Formula, Space group, System, Theory, Remark, top zone-centre optical mode [cm-1], measured
Al1 As1 Ga2 P2, P3m1, -, GFN1-xTB (tight binding), without LO-TO splitting, 412, -
C1 Cu2 O1 Zn6, P4/mmm, -, MACE-MPA-0 (machine-learned potential), without LO-TO splitting, 560, -
Co7 Mo3 W3, R3m, -, MACE-MPA-0 (machine-learned potential), without LO-TO splitting, 299, -
ordered Ge₀.₃₇₅Si₀.₆₂₅, P3m1, under biaxial strain of -1.5% in the (0001) plane, PET-MAD-S 1.6 (machine-learned potential), without LO-TO splitting, 501, -
Al1 In1 P1 Sb1, Pmm2, +2.4% uniaxial strain parallel to [001], r2SCAN, without LO-TO splitting, 361, -
GeSb2Te4, -, sheet, LDA, without LO-TO splitting, 192, -
Ba1 Pd2 Sb2, P4/mmm, -, PBEsol, without LO-TO splitting, 189, -
Al1 In1 Mg1 O4, R3m, -, PBE, without LO-TO splitting, 686, -
1T-SnSe₂, P-3m1, +1.5% uniaxial strain parallel to [11-20], PBE+D3, without LO-TO splitting, 235, -
ordered Cd₀.₅Hg₀.₅Te, P3m1, -, PET-OMat-S+D3(BJ) (machine-learned potential), without LO-TO splitting, 144, -
marcasite-type OsAs₂, -, -, r2SCAN, without LO-TO splitting, 324, -
Hf1 S2 Se2 Zr1, P-3m1, "+2% biaxial strain parallel to (0001), zero out-of-plane strain", PET-OMAD-S+D3(BJ) (machine-learned potential), without LO-TO splitting, 306, -
AuGaSi, F-43m, -, PET-OMat-S (machine-learned potential), without LO-TO splitting, 181, -
Al1 La1 O4 Sr1, I4mm, -, PBEsol, without LO-TO splitting, 668, -
spinel CdCr₂S₄, -, under biaxial strain of +0.5% in the (001) plane, r2SCAN, without LO-TO splitting, 385, "unstrained CdCr2S4 (cubic spinel, Fd-3m): highest zone-centre phonon 396 cm⁻¹ (single crystal, Raman scattering)"
Ge1 O6 Pb2 Zr1, Amm2, -, r2SCAN, without LO-TO splitting, 752, -